Calculations on antimony-site tin in FeSb3 skutterudite (1 out of 24) with PET-OMat-S (machine-learned potential) yield a substitution energy of 0.4 eV.

With GGA-PBEsol, we obtain for the (100) surface of CdZn4Te5 (I-4m2) (6.6 Å film) an electron affinity of 3.7 eV.

Calculations on K2TaNbO6 (No. 123) with GGA-PBEsol yield a shear modulus (Hill average) of 124.4 GPa, a Young's modulus (Hill average) of 308.4 GPa, an elastic constant C11 of 354.1 GPa, an elastic constant C12 of 159.5 GPa, an elastic constant C13 of 77.37 GPa and an elastic constant C33 of 437.1 GPa.

Calculations on the (110) alpha-Sn surface (No. 227) (11.8-Å-thick slab passivated with hydrogen) with GGA-PBE yield an ionization potential of 4.5 eV.

Calculations on neutral antisite silicon on the germanium sublattice in ordered Si0.5Ge0.5O2 (No. 65) (-2.25% biaxial strain in the (001) plane ({001} in the parent tetragonal cell), 24-atom supercell, referenced to the pure elements) with GGA-PBEsol (remark: doubtful) yield a formation energy of -3.2 eV.

Calculations on tungsten-site indium in WMoSe3Te (No. 156) (1 out of 4) with GGA-PBE yield a computed gap between filled and empty levels of 0.000 eV.

With LDA, we obtain for fcc Co a density of states within about 0.2 eV of the Fermi level of 1.228 states/eV per atom, a mean Fermi velocity of 3.532 10⁵ m/s, a spin polarisation near the Fermi level of -63.73 % and a largest spin moment on one atom of 1.569 μB. In the lab, Co (cubic close-packed (fcc), nanocrystalline, Fm-3m) shows an ordered moment of 1.8 μB (film, 21.6 nm, for Co, 300 K, SQUID magnetometry).

Calculations on a (11-20) film of Y2C (about 7 Å thick, with Ti for the outermost Y) with HSE (remark: doubtful: this k-mesh is coarse for a metal) yield a work function of 3.0 eV.

With GGA-PBEsol, we obtain for In2AlGaSn8P4 (No. 187) a density of 6.211 g/cm³, a mean distance to the nearest neighbour of 2.803 Å, a lattice constant a of 3.810 Å, a lattice constant c of 29.78 Å, a mean distance from Al to its 6 nearest neighbours of 2.901 Å and a mean distance from Ga to its 6 nearest neighbours of 2.883 Å.

With optB86b-vdW, we obtain for W3MoTeSe7 (No. 6) a computed band gap of 0.0 eV.

Calculations on Sn substituting for Sc in ScGaO3 (R-3) (1 in 8) with GGA-PBE (remark: doubtful) yield a substitution energy of 6.4 eV.

With r2SCAN+D3(BJ), we obtain for an isolated sheet of 4H-GaSe (1L) a mean distance to the nearest neighbour of 2.446 Å, a height between the outermost atoms of 4.756 Å and a lattice constant a of 3.751 Å.